Computed values

[PBEsol] Sr2PtTeO6 [C2/m]: volume per atom = 13.8 Å^3/atom
[HSE06] RuCu8 [I4/mmm]: volume per atom = 12.2 Å^3/atom
[MEAM (force field)] MnFe7 [Fm-3m]: volume per atom = 11.8 Å^3/atom
[vdW-DF-C09] BaN2 [I4/mmm]: volume per atom = 17.7 Å^3/atom; vs measured: BaN2 (C2/c): volume 18.37 Å³/atom (295 K, diffraction)